DFT results

Calculations on the (10-10) surface of Ni3In (P63/mmc) (9.1 Å film) with DFT-HSE06 yield a net magnetic moment μ of 0.47 μB per atom.
Calculations on La2Ag3CuAl4 (P-4m2) with DFT-PBEsol yield a C33 of 105.2 GPa, a C44 of 34.08 GPa and a Poisson's ratio (Hill) of 0.349.
With rev-vdW-DF2, we obtain for the point defect Vac_As[0] (site 2 of 3) in In₈As₇Sb (I-42m, No. 121) (32-atom supercell, referenced to the pure elements) (remark: doubtful: it includes the strain energy of another functional's geometry) a ΔEf of 2.02 eV.
Calculations on RuPdAs (F-43m) with optB86b-vdW yield a DOS within ~0.4 eV of EF of 0.554 states/eV per atom.
With r2SCAN+D3(BJ), we obtain for an ultrathin sheet of chromium disulfide (R3m, No. 160) (layer count 4) an electron effective mass m* of 0.83 m_e.
With DFT-HSE06, we obtain for the (11-20) surface of ZrTiC2 (R-3m) (8.0 Å film) a work function of 3.75 eV.
Calculations on Sc substituting for Cu in SrCu2O3 (Cmmm) (1 in 12) with r2SCAN+rVV10 yield a DOS within ~0.4 eV of EF of 0.301 states/eV per atom.
Calculations on the (001) surface of RbO4I (I41/a) (9.7 Å film) with BLYP yield a theoretical energy band gap of 2.95 eV.
Calculations on Cs₂NaFeBr₆ (I4/mmm, No. 139) with DFT-r2SCAN (remark: not the ground state) yield a highest spin magnetic moment among all atomic sites of 4.010 μ_B.
Calculations on a neutral Cs vacancy (site 1 of 2) in Cs3KCl4 (Cmmm) (32-atom cell, from the pure elements) with DFT (LDA) yield a ΔEf of 5.64 eV.
With DFT-PBEsol, we obtain for the (100) face of NbPtPd₄ (Cmmm, No. 65) (7.8 Å slab) a work function of 4.90 eV.
Calculations on a neutral W vacancy (next to 2 Mo and 6 W) in W7Mo (Im-3m) (32-atom cell, Mo-rich) with DFT-PBEsol (remark: doubtful) yield a ΔEf of 3.48 eV.
Calculations on the point defect Cu_Te[0] (next to 3 Cu and 1 In) in copper indium telluride (Pmn2₁, No. 31) (32-atom supercell, referenced to the pure elements) with r2SCAN+D4+SOC (remark: doubtful: it includes the strain energy of another functional's geometry) yield a ΔEf of 2.19 eV.
With DFT-r2SCAN, we obtain for the point defect Mo_Hf[0] in HfMoSb (I4/mmm, No. 139) (30-atom supercell) a mean outward NN displacement Δr around the defect of -0.052 Å and a maximum atomic displacement in the host lattice of 0.090 Å.
Calculations on the (10-11) face of BaFe₂H₆ (P6/mmm, No. 191) (9.2 Å slab) with DFT-HSE06 yield a DOS within ~0.2 eV of EF of 0.060 states/eV per atom, a spin polarization near the Fermi level of 34.36 % and a highest spin magnetic moment among all atomic sites of 2.874 μ_B.
Calculations on the point defect Zn_V in scheelite-type scandium vanadate (1 in every 4 substituted) with HSE12s (remark: doubtful) yield a theoretical largest Eg near the Fermi energy of 1.446 eV. In the lab, undoped ScVO4 (I41/amd) shows an optical gap of 3.49 eV (77 K, lowest band of the luminescence excitation spectrum).
With DFT-PBEsol, we obtain for Cu₂ZnSiTe₂Se₂ (P1, No. 1) (remark: doubtful: the gap is so narrow that the bands may be inverted) a mh* (harmonic average over directions) of 0.179 m_e.
With TM, we obtain for the (110) face of Pt₄PdCu₄ (I4/mmm, No. 139) (11.3 Å slab) (remark: doubtful: it includes the strain energy of another functional's geometry) a specific surface energy of 2.35 J/m².
Calculations on the (311) face of Cu3Au-type MgPt₃ (10.6 Å slab) with r2SCAN+D3(BJ)+SOC yield a work function of 4.67 eV.
Calculations on the (11-20) surface of TaTi2O6 (P-31m) (5.0 Å film) with DFT-r2SCAN yield a specific surface energy of 1.03 J/m².
Calculations on the (100) face of LaCu₂ (I4₁/amd, No. 141) (11.9 Å slab) with DFT-HSE06 yield a theoretical energy band gap of 0.00 eV.
Calculations on Pd₅Ag (C2/m, No. 12) with r2SCAN+SOC yield a mean atomic volume of 15.3 Å³/atom.
With r2SCAN+SOC, we obtain for the (11-20) face of Pt₂CuZn (R-3m, No. 166) (4.1 Å slab) a work function of 4.83 eV.
Calculations on Sb substituting for Mn in MnNi3S4 (P-43m) (1 in 4) with DFT-r2SCAN yield a DOS within ~0.4 eV of EF of 0.702 states/eV per atom.